Computed values

When In3Al3P3Sb2As [Pmm2] is calculated with DFT (PBE), the density of states within about 0.4 eV of the Fermi level is 0.042 states/eV per atom.
We ran DFT-LDA on tetragonal WO3 [P-42_1m, no. 113] and found that its energy of formation is -2.46 eV per atom. Experiment gives WO3 (P21/c) a formation enthalpy of -842.9 kJ/mol.
When Zr2Mo5CrN8 [P2/m] (+2.4% biaxial strain in the (001) plane) is calculated with PET-OMat-S (machine-learned potential), the volume is 10.7 Å³ per atom.
When orthorhombic CoFeSi4 [Cmce, no. 64] is calculated with DFT (PBE), the volume is 12.7 Å³ per atom.